crystal & space group & case & expt. & functional & result \\
\hline
NbWMo2 & Cmmm & - & - & DFT (PBEsol) & cell length a 3.164 Å; b 4.485 Å; c-axis length 8.958 Å; mass density 12.24 g cm⁻³; nearest-neighbor distance averaged over all atoms 2.712 Å \\
cubic indium phosphide & #216 & - & a = 5.869 Å (cubic), density = 4.81 g/cm³ (cubic, 300 K) & DFT (PBEsol) & cell length a 5.878 Å; mass density 4.768 g cm⁻³; nearest-neighbor distance averaged over all atoms 2.545 Å \\
vacancy-ordered double perovskite rubidium hexachlorostannate & #225 & - & a = 10.12 Å (K2PtCl6 type (J11)) & DFT (r2SCAN) & cell length a 10.16 Å; mass density 3.185 g cm⁻³; nearest-neighbor distance averaged over all atoms 2.702 Å \\
SrMg2N2 & #164 & - & a = 3.622, c = 6.359 Å & DFT (PBEsol) & cell length a 3.605 Å; c-axis length 6.319 Å; mass density 3.834 g cm⁻³; nearest-neighbor distance averaged over all atoms 2.271 Å; min. Mg–1NN distance 2.158 Å; longest center-to-vertex distance in the Mg coordination polyhedron 2.241 Å \\
monteponite (cadmium oxide) & - & under 4 GPa & CdO (Fm-3m) at ambient pressure: a = 4.7 Å, density = 8 g/cm³ & DFT (r2SCAN) & cell length a 4.666 Å; mass density 8.394 g cm⁻³; nearest-neighbor distance averaged over all atoms 2.333 Å; min. Cd–1NN distance 2.333 Å; longest center-to-vertex distance in the Cd coordination polyhedron 2.333 Å; volumetric strain -2.505 % \\
GeSiC2 & P-4m2 & - & - & DFT (PBEsol) & cell length a 3.155 Å; c-axis length 4.452 Å; mass density 4.673 g cm⁻³; nearest-neighbor distance averaged over all atoms 1.914 Å; min. C–1NN distance 1.897 Å; longest center-to-vertex distance in the C coordination polyhedron 1.966 Å \\
rock salt strontium telluride & - & biaxial ε∥ = +2.4%, (111) plane & unstrained SrTe (cF8, Fm-3m): a = 6.66 Å; unstrained SrTe (rock-salt, Fm-3m): density = 4.83 g/cm³ & DFT (PBEsol) & cell length a 6.664 Å; mass density 4.838 g cm⁻³; nearest-neighbor distance averaged over all atoms 3.332 Å; min. Sr–1NN distance 3.332 Å; longest center-to-vertex distance in the Sr coordination polyhedron 3.332 Å; strain along the (111) plane normal -2.262 % \\
B2 ruthenium aluminide & #221 & - & a = 2.992 Å (quoted from Fleischer et al.), density = 7.87 g/cm³ (CsCl type (B2), theoretical density) & DFT (PBEsol) & cell length a 2.976 Å; mass density 8.068 g cm⁻³; nearest-neighbor distance averaged over all atoms 2.577 Å; mean bond length at the Al site for 8-fold coordination 2.577 Å \\
orthorhombic ruthenium diboride & - & - & a = 2.866 Å (powder XRD, on the paper's own axes), density = 7.567 g/cm³ (X-ray) & DFT (PBEsol) & cell length a 2.852 Å; b 4.624 Å; c-axis length 4.022 Å; mass density 7.681 g cm⁻³; nearest-neighbor distance averaged over all atoms 1.931 Å \\
hcp Y & P63/mmc & +0.75% biaxial strain in the (11-20) plane & unstrained Y (hcp, P63/mmc): density = 4.47 g/cm³ (293 K); unstrained Y (α, P63/mmc): a = 3.647, c = 5.731 Å & DFT (PBEsol) & cell length a 3.614 Å; c-axis length 5.639 Å; mass density 4.658 g cm⁻³; nearest-neighbor distance averaged over all atoms 3.503 Å; min. Y–1NN distance 3.503 Å; longest center-to-vertex distance in the Y coordination polyhedron 3.614 Å \\
Mg2ZnO3 & I4/mmm & +1.5% biaxial strain in the (001) plane & - & DFT (PBEsol) & cell length a 3.041 Å; c-axis length 12.54 Å; mass density 4.639 g cm⁻³; nearest-neighbor distance averaged over all atoms 2.084 Å; min. O–1NN distance 2.072 Å; longest center-to-vertex distance in the O coordination polyhedron 2.151 Å \\
GaAlO3 & #160 & - & - & rev-vdW-DF2 & cell length a 3.029 Å; c-axis length 19.52 Å; mass density 4.649 g cm⁻³; nearest-neighbor distance averaged over all atoms 1.861 Å; min. Al–1NN distance 1.894 Å; longest center-to-vertex distance in the Al coordination polyhedron 2.095 Å \\
L12 scandium trialuminide & #221 & under 5 GPa & ScAl3 (Cu3Au type, Pm-3m) at ambient pressure: a = 4.1 Å; ScAl3 (Pm-3m) at ambient pressure: density = 3.032 g/cm³ (X-ray density) & DFT (PBEsol) & cell length a 4.005 Å; mass density 3.254 g cm⁻³; nearest-neighbor distance averaged over all atoms 2.832 Å; min. Sc–1NN distance 2.832 Å; longest center-to-vertex distance in the Sc coordination polyhedron 2.832 Å; volumetric strain -4.822 % \\
rutile tin dioxide & #136 & under 3 GPa & SnO2 (cassiterite, P42/mnm) at ambient pressure: density = 6.9 g/cm³ (average for mineral); SnO2 (rutile, P42/mnm) at ambient pressure: a = 4.74, c = 3.19 Å & DFT (PBEsol) & cell length a 4.743 Å; c-axis length 3.208 Å; mass density 6.936 g cm⁻³; nearest-neighbor distance averaged over all atoms 2.053 Å; min. O–1NN distance 2.053 Å; longest center-to-vertex distance in the O coordination polyhedron 2.065 Å \\
face-centered cubic palladium & - & - & a = 3.89 Å (fcc), density = 12 g/cm³ (near STP) & DFT (PBEsol) & cell length a 3.873 Å; mass density 12.17 g cm⁻³; nearest-neighbor distance averaged over all atoms 2.739 Å; mean bond length at the Pd site for 12-fold coordination 2.739 Å \\
wurtzite ZnO & P63mc & at 8 GPa & ZnO (P63mc) at ambient pressure: density = 5.66 g/cm³ (300 K); ZnO (wurtzite, P63mc) at ambient pressure: a = 3.24, c = 5.196 Å & DFT (PBEsol) & cell length a 3.179 Å; c-axis length 5.131 Å; mass density 6.017 g cm⁻³; nearest-neighbor distance averaged over all atoms 1.938 Å; min. Zn–1NN distance 1.938 Å; longest center-to-vertex distance in the Zn coordination polyhedron 1.944 Å \\
alpha-NiS & P63/mmc & - & a = 3.42, c = 5.3 Å (β, B8), density = 5.5 g/cm³ (NiAs type) & DFT (PBEsol) & cell length a 3.406 Å; c-axis length 5.078 Å; mass density 5.910 g cm⁻³; nearest-neighbor distance averaged over all atoms 2.340 Å \\
AlB2-type MgB2 & P6/mmm & - & a = 3.084, c = 3.525 Å (polycrystal, X-ray diffraction), density = 2.57 g/cm³ (hexagonal, 298 K) & DFT (PBEsol) & cell length a 3.061 Å; c-axis length 3.507 Å; mass density 2.680 g cm⁻³; nearest-neighbor distance averaged over all atoms 2.008 Å; min. Mg–1NN distance 2.489 Å; longest center-to-vertex distance in the Mg coordination polyhedron 2.489 Å \\
β1-Cu3Al & #225 & under 10 GPa & Cu3Al (DO_3, Fm-3m) at ambient pressure: a = 5.84 Å & DFT (r2SCAN) & cell length a 5.671 Å; mass density 7.925 g cm⁻³; nearest-neighbor distance averaged over all atoms 2.456 Å; min. Al–1NN distance 2.456 Å; longest center-to-vertex distance in the Al coordination polyhedron 2.456 Å; volumetric strain -5.617 % \\
griceite (lithium fluoride) & - & - & a = 4.01 Å, density = 2.638 g/cm³ (single crystal, 298 K) & DFT (PBEsol) & cell length a 3.998 Å; mass density 2.695 g cm⁻³; nearest-neighbor distance averaged over all atoms 1.999 Å; min. Li–1NN distance 1.999 Å; longest center-to-vertex distance in the Li coordination polyhedron 1.999 Å \\
2H-tin disulfide & - & biaxial ε∥ = -2%, (0001) plane & unstrained SnS2 (P-3m1): a = 3.651, c = 5.904 Å (single crystal, vapor transport, 750-700 C, X-ray diffraction); unstrained SnS2 (berndtite, P-3m1): density = 4.5 g/cm³ (synthetic) & PBE+D3(BJ) & cell length a 3.594 Å; c-axis length 5.886 Å; mass density 4.609 g cm⁻³; nearest-neighbor distance averaged over all atoms 2.563 Å; min. Sn–1NN distance 2.563 Å; longest center-to-vertex distance in the Sn coordination polyhedron 2.563 Å \\
KLiTe & P4/nmm & +1% uniaxial strain along [001] & unstrained KLiTe (P4/nmm): a = 4.839, c = 7.717 Å (diffraction) & DFT (PBEsol) & cell length a 4.761 Å; c-axis length 7.723 Å; mass density 3.294 g cm⁻³; nearest-neighbor distance averaged over all atoms 3.068 Å; min. Li–1NN distance 2.841 Å; longest center-to-vertex distance in the Li coordination polyhedron 2.841 Å \\
rock salt lanthanum antimonide & #225 & - & a = 6.48 Å (NaCl type (B1)) & DFT (PBEsol) & cell length a 6.450 Å; mass density 6.453 g cm⁻³; nearest-neighbor distance averaged over all atoms 3.225 Å; mean bond length at the Sb site for 6-fold coordination 3.225 Å \\
zinc blende indium antimonide & - & - & a = 6.479 Å (zincblende), density = 5.78 g/cm³ (300 K) & DFT (PBEsol) & cell length a 6.523 Å; mass density 5.661 g cm⁻³; nearest-neighbor distance averaged over all atoms 2.825 Å; mean bond length at the In site for 4-fold coordination 2.825 Å \\